First-principles data

We ran PBE0 on Au2CuAsO4 (P1, triclinic) and found that its theoretical band gap is 1.70 eV.

When Co5Si3 (Cmmm, orthorhombic) (lattice fixed to that of Co5Ge3) is calculated with v2-sregTM, the density of states within about 0.2 eV of the Fermi level is 0.487 states/eV per atom, the spin polarisation near the Fermi level is 12.23 % and the largest spin moment on one atom is 0.781 μB.

When C6HF2N3O6 (C2, monoclinic) (1.5 GPa) is calculated with r²SCAN+D3(BJ), the electron effective mass is 4.16 electron masses.

We ran AM05 on Ca4H6BrCl (C2/m, monoclinic) (ε = +3% along [010], all other strain components zero) (remark: doubtful) and found that its electron effective mass is 0.70 electron masses.

We ran PET-MAD-S 1.6 (machine-learned potential) on Mg3SeTe2 (I-4m2) and found that its bulk modulus is 39 GPa.

We ran DFT (r2SCAN) on Ta6Pd7 (R-3m, rhombohedral) (lattice fixed to that of Ta6Ni7) and found that its theoretical band gap is 0.00 eV.

We ran DFT (r2SCAN) on Li2AgF3 (P-3m1, trigonal) (4.5 GPa) and found that its median energy of the optical transitions is 10.01 eV.

When PtNi (Pmmn, orthorhombic) (+2% axial strain in the [001] direction) is calculated with DFT (LDA), the density of states within about 0.2 eV of the Fermi level is 1.741 states/eV per atom, the mean Fermi velocity is 2.357 10⁵ m/s, the spin polarisation near the Fermi level is -38.47 %, the largest spin moment on one atom is 0.620 μB, the energy relative to the unstrained cell is 2.962 meV/atom and the uniaxial stress, positive in tension is 2.951 GPa. Experiment gives unstrained Ni0.5Pt0.5 (alloy, Fm-3m) an ordered moment of 0.28 μB (for Ni, magnetic diffuse neutron scattering).